HSE06@PBE predicts that ordered AlP0.75As0.25 [I-42m, No. 121] has a computed minimum direct band gap of 2.223 eV. PET-MAD-S 1.6 (machine-learned potential) gives KNbO3 [Pm-3m] (-1.2% uniaxial strain along [111]) a mean atomic volume of 13 Å³ per atom. When unstrained KNbO3 (P4mm) is measured, the volume is 12.98 Å³/atom (diffraction). GGA-PBE predicts that Zn3STe2 [P-3m1] has a crystal density of 6.225 g cm⁻³, an average nearest-neighbour interatomic distance of 2.736 Å, a length of lattice vector a of 3.892 Å, a cell parameter along the c axis of 9.829 Å and an average Zn-site bond length (6 nearest neighbors) of 2.785 Å. GGA-PBE predicts that Al3As2Sb [Imm2, No. 44] has a ΔEf of -0.4 eV atom⁻¹.